Simulation summary

TiSnS4 in Pc by DFT-PBEsol → atomic volume 19.0 Å^3/atom
ZnAl₂SiO₆ in P3̄m1 by optB88-vdW → hole effective mass (harmonic mean over directions) 1.406 m_0
BiSbSe₃, two-dimensional structure, biaxial strain ε_∥ = -2% by DFT-PBEsol → conduction band minimum below the vacuum level 4.68 eV
Mo₂F₅ in C2/c by DFT-PBE (remark: not the ground state) → formation energy -1.90 eV per atom
1T-SnSSe, -1.2% isotropic strain within the (0001) plane by PBE+D3(BJ) (remark: without LO-TO splitting) → highest optical phonon frequency at Γ 314 cm^-1
WGePt in Amm2 by WC (remark: doubtful: it includes the strain energy of another functional's geometry) → formation energy 0.04 eV per atom
Ge₂HfN₄ in Cc by PET-OMat-S (machine-learned potential) → formation energy -0.53 eV per atom
Zr₂CSn MAX phase, -1.5% isotropic strain within the (0001) plane by DFT-r2SCAN → DOS within ~0.2 eV of E_F 0.389 states/eV per atom, total energy per atom referenced to zero strain 6.263 meV per atom, half-trace of the in-plane stress tensor (compression negative) -3.610 GPa
AgCuIn in R3m by DFT (LDA) → average v_F 10.77 10⁵ m/s
Sr₂ZrTiO₆ in I4/m, -0.75% [110] uniaxial strain by DFT-r2SCAN → total energy per atom referenced to zero strain 0.686 meV per atom, uniaxial stress σ (positive in tension) -2.043 GPa
InScO₃ in C2/m by DFT (LDA) → formation energy -2.79 eV per atom
MgCd₂SSe₂ in Imm2, under biaxial strain of -3.6% in the (001) plane, other dimensions fixed by PET-OMAD-S (machine-learned potential) → frequency of the lowest Γ-point optical mode (negative values denote imaginary frequencies) 27.41 cm^-1
In₃Ga₄AlS₈ in P3m1 by DFT (LDA) → hole effective mass (harmonic mean over directions) 0.337 m_0
TiSi₂C₃ in P3m1, +3% [0001] uniaxial strain by PET-OMat-S (machine-learned potential) → atomic volume 11.6 Å^3/atom
alpha-ferric oxide by DFT-r2SCAN → atomic volume 10.1 Å^3/atom; vs lab value: volume = 10.06 Å³/atom (diffraction)
CuGaSSe in Pmm2 by PET-OMAD-S+D3(BJ) (machine-learned potential) → frequency of the lowest Γ-point optical mode (negative values denote imaginary frequencies) 63.99 cm^-1
Li₄AuInSn₂ in R3̄m by DFT-PBEsol → DOS within ~0.2 eV of E_F 0.291 states/eV per atom
Hf₃Co₃Ge₂Si in P6̄2m by DFT-r2SCAN (remark: doubtful) → net spin moment 0.21 μB per atom
RbGeBr₂I in P4/mmm by DFT-PBE → unit-cell edge length a 5.565 Å, c-axis length 5.956 Å, calculated density 4.004 g/cm^3, average distance from each atom to its closest neighbor 3.052 Å, shortest Br–X distance (X in the first shell) 2.783 Å, longest Br–neighbour distance in the first coordination sphere 2.783 Å
Ta₂NbC₃ in I4/mmm, shear strain of +1.5% between the [100] and [001] directions by DFT (LDA) → DOS within ~0.2 eV of E_F 0.289 states/eV per atom
TlAl₇ in R3̄m by DFT (LDA) → N(E_F) 0.432 states/eV per atom
C54 titanium disilicide, at p = 2.5 GPa by DFT-r2SCAN → unit-cell edge length a 4.757 Å, b-axis length 8.182 Å, c-axis length 8.483 Å, calculated density 4.186 g/cm^3, average distance from each atom to its closest neighbor 2.517 Å, shortest Ti–X distance (X in the first shell) 2.534 Å; vs lab value: TiSi2 (Fddd): a = 4.8, b = 8.268, c = 8.552 Å (diffraction, on the paper's own axes); TiSi2 (orthorhombic, Fddd) at ambient pressure: density = 4.15 g/cm³ (theoretical density)
In2GaSb3 in P3m1, +1% biaxial strain in the (0001) plane by DFT (LDA) → calculated energy band gap 0.00 eV
MnRuCo2Si2 in P-3m1 by PET-OMat-S (machine-learned potential) → frequency of the lowest Γ-point optical mode (negative values denote imaginary frequencies) 174.2 cm^-1